First-principles data

* Nb₃Si₄Zr [Pmmm]: PBE (remark: doubtful: it includes the strain energy of another functional's geometry) formation energy per atom -0.4 eV per atom
* ordered Ba₀.₅Ca₀.₅HfO₃ [P4/mmm], cell parameters taken from BaSrHf₂O₆: LAK (remark: doubtful) hole effective mass (harmonic mean over directions) 1.323 mₑ
* Ge₄HfO₁₆Si₂Sn [Cm], (100) plane strained biaxially by -3%: revPBE calculated min. direct gap 2.668 eV
* HgSe [P3₂21]: PBE mean atomic volume 30 A^3/atom; vs observed: HgSe (F-43m): volume 28.15 Å³/atom (diffraction)
* BLiO₄Pb [I4̄]: PBEsol mean atomic volume 12 A^3/atom
* Na₆OS₅ [P31m], (0001) plane strained biaxially by +3.6%: RPBE effective mass of electrons 0.36 mₑ
* O₆STe [R3̄]: PBE mean atomic volume 10 A^3/atom
* BaTiO3 [I4/m], +1% biaxial strain in the (001) plane: r2SCAN effective mass of electrons 3.41 mₑ; vs observed: unstrained BaTiO3 (phase not stated): electron mass 10 m_e (smallest effective mass, slightly oxygen-deficient)
* ordered Ge₀.₅Si₀.₅N [R3m], (0001) plane strained biaxially by +1%: PBE+D3(BJ) energy relative to the unstrained structure 3.424 meV/atom, average in-plane stress (tensile positive) 4.083 GPa
* ordered SrZr₀.₅Ti₀.₅O₃ [P4mm]: HSE03 calculated min. direct gap 3.626 eV
* Al₂C₄Hf₃Nb₃ [P3̄m1], uniaxially strained by +1.5% along [0001], zero transverse strain: PBE mean density of states in a window of roughly ±0.4 eV centred on E_F 0.318 states/eV per atom, energy relative to the unstrained structure 2.724 meV/atom, uniaxial normal stress (compression negative) 4.465 GPa
* T2-phase NaNbO₃: LAK (remark: doubtful: it includes the strain energy of another functional's geometry) energy relative to the Pm3̄m phase -28.09 meV/atom
* LaO₆Ti₂Y [P4/mmm]: MACE-MPA-0 (machine-learned potential) elastic constant C44 57.20 GPa
* BaSrHfTiO6 [P4/nmm]: r2SCAN0 calculated energy gap 4.4 eV
* ordered In₀.₇₅Ga₀.₂₅S, atomically thin sheet, cell parameters taken from In₃GaSe₄: PBEsol calculated min. direct gap 1.326 eV
* C₅Mo₂Ta₂W [P3m1], ε_biax = +3% in the (0001) plane, all other strains zero: PET-OMAD-S (machine-learned potential) energy relative to the unstrained structure 39.14 meV/atom, average in-plane stress (tensile positive) 18.52 GPa
* Co₉Fe₂Mn [P4/mmm]: MACE-MPA-0 (machine-learned potential) formation energy per atom 0.0 eV per atom
* PbCdTe2 [R-3m]: PET-MAD-S 1.6 (machine-learned potential) Hill-averaged shear modulus G_H 17.76 GPa, aggregate Young's modulus Y (VRH) 46.88 GPa, elastic constant C11 65.56 GPa, elastic constant C12 33.67 GPa, elastic constant C13 32.30 GPa, elastic constant C33 63.25 GPa
* HgIn [R3̄m], (0001) plane strained biaxially by -1.5%: rSCAN mean density of states in a window of roughly ±0.2 eV centred on E_F 0.427 states/eV per atom, mean magnitude of the group velocity on the Fermi surface 12.50 10⁵ m/s
* O₂Sn [P4₂/nmc]: PET-OMat-S (machine-learned potential) min. optical phonon freq. at Γ (imag. as negative) 49.11 cm⁻¹
* Ti₃W₄ [I4mm]: r2SCAN mean density of states in a window of roughly ±0.2 eV centred on E_F 0.807 states/eV per atom, spin polarization near E_F 6.87 %, maximum spin magnetic moment on a single atom 0.723 μB
* Ba2HfZrO6 [Fm-3m], at 6 GPa: rev-vdW-DF2 (remark: doubtful) hole effective mass (harmonic mean over directions) 1.136 mₑ
* spinel CdIn₂O₄: PBE calculated energy gap 0.9 eV
* SiC [Cm]: r2SCAN mean atomic volume 11 A^3/atom; vs observed: SiC (R3m): volume 10.36 Å³/atom (diffraction)